| crystal | symmetry | case | functional | remark | result | experimental value |
|---|---|---|---|---|---|---|
| Mg2Hg3Zn2Se7 | R3m, rhombohedral | - | HSE06 hybrid DFT | - | theoretical band gap 0.91 eV | - |
| C8H6Te2 | P21/c, monoclinic | under an applied pressure of 2 GPa | HSE06+D3 | - | theoretical band gap 2.36 eV | - |
| SrHg2InBi | C2/m | +1% biaxial strain in the (010) plane | MACE-MPA-0 (machine-learned potential) | - | volume 30.8 Å³ per atom | - |
| YPd2Al | P63/mmc, hexagonal | - | PBEsol+DMFT | - | largest lasting moment of a d shell in the paramagnet 0.013 μB; largest instantaneous moment of a d shell 0.719 μB; mass enhancement of the quasiparticles 1.006 | - |
| RuCo2NiSi2 | P3m1, trigonal | - | PET-OMat-S (machine-learned potential) | - | lowest optical phonon at the zone centre (negative if imaginary) 148.6 cm⁻¹ | - |
| RuAl2 | I4/mmm, tetragonal | ε = +2% along [110], all other strain components zero | r2SCAN meta-GGA | - | reflectance at 589 nm 42.62 %; refractive index at 589 nm 4.577; extinction coefficient at 589 nm 0.895; refractive index at 193 nm 2.334; extinction coefficient at 193 nm 2.586 | - |
| Cd5HgS3TeSe2 | Cm, monoclinic | -1.6% isotropic strain within the (001) plane | HSE06 hybrid DFT | - | longest distance from Hg to its first shell of neighbours 2.646 Å; strain normal to the (001) plane 1.821 % | - |
| CdAg3 | Cmcm, orthorhombic | - | DFT (PBEsol) | - | formation energy -0.04 eV per atom | - |
| anatase TiO2 | I41/amd, tetragonal | - | DFT (PBEsol) | - | bulk modulus 190 GPa | bulk modulus = 179 GPa (anatase) |
| Al2CS | I-42d | - | HSE06 hybrid DFT | - | theoretical smallest direct gap 2.530 eV; hole mass (harmonic mean over directions) 0.496 m_e | - |
| Ta5MoCo4 | P4/mmm, tetragonal | - | r2SCAN meta-GGA | - | density 14.11 g/cm³; mean distance to the nearest neighbour 2.658 Å; lattice constant a 3.176 Å; lattice constant c 14.42 Å; mean distance from the Ta site to its 14 nearest neighbours 2.845 Å | - |
| TiAl2 | I41/amd, tetragonal | -1.6% isotropic strain within the (100) plane | r2SCAN meta-GGA | - | volume 15.3 Å³ per atom | unstrained TiAl2 (Cmmm): volume = 16.09 Å³/atom (diffraction) |
| CdCoOS | P4/nmm, tetragonal | - | CHGNet 0.3.0 (machine-learned potential) | without LO-TO splitting | highest zone-center phonon frequency 366 cm⁻¹ | - |
| BaSrAgAs | F-43m, cubic | - | DFT (PBEsol) | - | bulk modulus 39 GPa | - |
| C6H8In2O4 | P-1, triclinic | - | r2SCAN+D3(BJ) | - | static dielectric constant 5.3 | - |
| MgB2S4 | I4/m, tetragonal | - | r2SCAN meta-GGA | - | formation energy -0.74 eV per atom | - |